Crystal, Space group, Case, Functional, Remark, Result, expt.
hexagonal Sn5Ba, P6/mmm, -, GGA-PBE, -, formation energy -0.2 eV per atom, -
tetragonal KBrF4, I4/mcm, -, LAK, -, calculated smallest direct gap 3.854 eV, -
zinc-blende InP, F-43m, -, PET-OMat-S (machine-learned potential), -, mean lattice thermal conductivity at 300 K 66.31 W/(m K); mean lattice thermal conductivity at 300 K with a single isotope of each element 66.94 W/(m K), "thermal conductivity 68 W/(m K) (cubic, 300 K)"
tetragonal AgCo2Mo, P4/mmm, -, MACE-MPA-0 (machine-learned potential), without LO-TO splitting, highest zone-center phonon frequency 227 cm⁻¹, -
trigonal WTaC, P3m1, -, r2SCAN meta-GGA, -, elastic Debye temperature 462.9 K, -
delafossite CuYO2, R-3m, -, PET-OMAD-S (machine-learned potential), -, volume 15 Å³ per atom, -
LaNbS4, C2/c, -, vdW-DF, -, hole mass (harmonic mean over directions) 0.487 m_e, -
tetragonal AlNaSi, P4/nmm, under biaxial strain of -2% in the (001) plane, GGA-PBEsol, -, calculated band gap 0.0 eV, "unstrained AlNaSi (P4/nmm): band gap 0 eV (a metal, no gap)"
tetragonal WGeSi, I4mm, -, PET-OMAD-S (machine-learned potential), -, formation energy -0.2 eV per atom, -
fcc LaH3, -, -, r2SCAN meta-GGA, -, formation energy -0.7 eV per atom, -
wurtzite AlN, -, P = 20 GPa, PBE0, -, calculated band gap 7.1 eV, "AlN (wurtzite, P63mc) at ambient pressure: band gap 6.28 eV (300 K)"
Hf2TaC2N, P-3m1, -, GGA-PBEsol, -, "elastic constant C33 515.7 GPa; elastic constant C44 229.8 GPa; Drude plasma energy (mean over directions) 5.872 eV; Drude plasma energy (in the basal plane) 6.333 eV; Drude plasma energy (along c) 4.818 eV; resistivity times mean free path, ρλ (mean over directions) 11.57 10⁻¹⁶ Ω m²", -
trigonal Zn2CaP2, P-3m1, -3% uniaxial deformation along [0001], LDA (VWN), -, hole mass (harmonic mean over directions) 0.231 m_e, -
AlB2-type TiB2, -, -, GGA-PBEsol, -, density of states within about 0.4 eV of the Fermi level 0.129 states/eV per atom; shear modulus (Hill average) 270.2 GPa; Young's modulus (Hill average) 605.5 GPa; elastic constant C11 676.9 GPa; elastic constant C12 71.13 GPa; elastic constant C13 110.5 GPa, "shear modulus 263 GPa, Young's modulus 550 GPa (ceramic, hot-pressed), C11 690 GPa (single crystal), C12 56.5 GPa (single crystal, 300 K, rectangular parallelepiped resonance), C13 95.25 GPa (single crystal, 300 K)"
B4 ZnO, -, under biaxial strain of +1% in the (0001) plane, GGA-PBEsol, -, mean electron effective mass 0.14 electron masses, unstrained ZnO (P63mc): electron mass 0.24 mₑ
zinc-blende GaP, -, P = 2 GPa, PW91, -, hole mass (harmonic mean over directions) 0.213 m_e, "GaP (sphalerite, F-43m) at ambient pressure: hole mass 0.67 m_e"
NiAs-type ScTe, -, -2.4% uniaxial deformation along [0001], MACE-MPA-0 (machine-learned potential), -, volume 26 Å³ per atom, -
α-Zr, -, P = 1.5 GPa, GGA-PBE, -, density of states within about 0.2 eV of the Fermi level 1.018 states/eV per atom; mean Fermi velocity 3.303 10⁵ m/s, -
orthorhombic NaBr, Cmcm, -, GGA-PBEsol, -, calculated smallest direct gap 3.652 eV, "NaBr (NaCl structure, Fm-3m): band gap 7.5 eV (approximate value)"
trigonal AlGa2N3, P3m1, under biaxial strain of +2% in the (0001) plane, PET-OMAD-S (machine-learned potential), -, mean lattice thermal conductivity at 300 K 96.95 W/(m K); lattice thermal conductivity across the c axis at 300 K 107.3 W/(m K); lattice thermal conductivity along the c axis at 300 K 76.28 W/(m K); mean lattice thermal conductivity at 300 K with a single isotope of each element 105.0 W/(m K), -
trigonal ordered In0.5Al0.5P, P3m1, under biaxial strain of -3% in the (0001) plane, GGA-PBEsol, -, lattice constant a 3.877 Å; lattice constant c 6.692 Å; density 3.885 g/cm³; mean distance to the nearest neighbour 2.385 Å; shortest distance from Al to its first shell of neighbours 2.352 Å; longest distance from Al to its first shell of neighbours 2.369 Å, -
trigonal NbLiO3, -, -, PET-OMAD-S (machine-learned potential), -, volume 11 Å³ per atom, volume 10.55 Å³/atom (diffraction)
cubic BAs, F-43m, -, AM05, without LO-TO splitting, highest zone-center phonon frequency 694 cm⁻¹, "highest zone-centre phonon 698 cm⁻¹ (zinc blende, single crystal, 294 K, Raman spectroscopy)"
B2 RuSc, Pm-3m, under biaxial strain of +1% in the (001) plane, GGA-PBE, -, volume 17 Å³ per atom, unstrained RuSc (Pm-3m): volume 16.43 Å³/atom (diffraction)
rock-salt LiCl, Fm-3m, P = 2 GPa, GGA-PBEsol, -, lattice constant a 4.991 Å; density 2.264 g/cm³; mean distance to the nearest neighbour 2.496 Å; shortest distance from Li to its first shell of neighbours 2.496 Å; longest distance from Li to its first shell of neighbours 2.496 Å; change in volume -4.753 %, "LiCl (Fm-3m) at ambient pressure: a = 5.14 Å (298 K); LiCl (rock-salt, Fm-3m) at ambient pressure: density 2.068 g/cm³ (298 K)"
zinc-blende AlP, F-43m, -2% biaxial strain in the (001) plane, GGA-PBE, -, volume 20 Å³ per atom, -
NaNCSe, R3m, -, RPBE, -, volume 26 Å³ per atom, -
tetragonal CuScAs2, P4/nmm, using the YCuAs2 cell parameters, GGA-PBEsol, -, density of states within about 0.2 eV of the Fermi level 0.306 states/eV per atom, -
tetragonal Ga2Ni2Lu, I4/mmm, using the LuNi2Si2 cell parameters, DFT-LDA, -, density of states within about 0.2 eV of the Fermi level 0.699 states/eV per atom, -
cubic VO, Pm-3m, using the NbO cell parameters, DFT-LDA, without LO-TO splitting, highest zone-center phonon frequency 386 cm⁻¹, -
AgCuAl3, P3m1, -, SevenNet-0 (machine-learned potential), without LO-TO splitting, highest zone-center phonon frequency 290 cm⁻¹, -
B2 RuHf, Pm-3m, -, GGA-PBEsol, -, "elastic constant C44 86.18 GPa; Drude plasma energy (mean over directions) 4.398 eV; resistivity times mean free path, ρλ (mean over directions) 21.08 10⁻¹⁶ Ω m²; Poisson's ratio (Hill average) 0.289; longitudinal speed of sound in a polycrystal 5.013 km/s; transverse speed of sound in a polycrystal 2.729 km/s", -